Simulation summary

When Ba2SrTi3O9 (space group Pmm2) (under uniaxial strain of -1% in the [010] direction) is calculated with MACE-MPA-0 (machine-learned potential), the volume is 13.0 Å³/atom.
When ZrNbO4 (space group P21/m) is calculated with PBE, the volume is 11.3 Å³/atom.
When Ge2Sb2Te5 (space group Cm) (-2% biaxial strain in the (001) plane) is calculated with MACE-MPA-0 (machine-learned potential), the volume is 31.7 Å³/atom.
We ran PET-OMat-S (machine-learned potential) on Pt2Si (space group P63/mmc) (at 12 GPa) and found that its volume is 14.3 Å³/atom. In the lab, Pt2Si (I4/mmm) at ambient pressure shows a volume of 15.49 Å³/atom (diffraction).
When AlTaO4 (aluminum orthotantalate) (space group C2/m) (+0.75% biaxial strain parallel to (001)) is calculated with PET-MAD-S 1.6+D3(BJ) (machine-learned potential), the volume is 11.8 Å³/atom. When unstrained AlTaO4 (C2/m) is measured, the volume is 11.73 Å³/atom (diffraction).
We ran PET-MAD-S 1.6 (machine-learned potential) on LuIn2Ge (space group P4/mmm) and found that its volume is 21.9 Å³/atom.
We ran PBE on ZnIn2GeO6 (space group P-6m2) (at 16 GPa) and found that its volume is 11.3 Å³/atom.
When MnFe2Ni9 (space group Cmmm) (-1.5% biaxial strain parallel to (100)) is calculated with PBEsol, the volume is 10.5 Å³/atom.
When Ti5C2N3 (space group I4/mmm) is calculated with PET-OMat-S (machine-learned potential), the volume is 9.8 Å³/atom.
We ran PBEsol on Co3Ni (space group P2/m) (under uniaxial strain of +0.5% in the [001] direction) and found that its volume is 10.4 Å³/atom.
We ran PBEsol on ordered Cd0.5Zn0.5Cl2 (space group I-4) and found that its volume is 27.7 Å³/atom.
We ran PBEsol on lisitsynite (KBSi2O6) and found that its volume is 12.3 Å³/atom. As measured, it has a volume of 12.23 Å³/atom (diffraction).